Simulation summary

ordered Ba0.5Ca0.5ZrO3 (P4/mmm, tetragonal) by PBE (remark: doubtful) → directionally averaged hole effective mass (harmonic mean) 1.255 m_0
ordered GaP0.5As0.25Sb0.25 (Cm, monoclinic) by GFN1-xTB (tight binding) → V/N 24 Å³ per atom
RbPbBr2I (P4/mmm) by PBE+SOC (remark: without LO-TO splitting) → ω_max(Γ) 76 cm⁻¹
Hf6S10TeSe, two-dimensional structure, +2% biaxial strain in its plane by PBE → mean in-plane 2D stress (positive = tensile) 1.668 N/m
VPtSSe3 (P3m1, trigonal) by PBE+D3(BJ) → formation energy from the elements -0.5 eV per atom
AuCu5Sn6 (P-3m1, trigonal) by optB88-vdW → calculated energy band gap 0.0 eV
cubic SrTiO3 (Pm-3m, cubic) by WC → electron effective mass 0.53 m_0; vs expt.: electron mass = 1.5 mₑ (a cyclotron mass, at a low temperature, by quantum oscillations, on electron-doped single crystals)
GeBiSbTe4, two-dimensional structure, +1% uniaxial strain in its plane, at right angles to a shortest lattice vector by HSE06 → calculated energy band gap 0.5 eV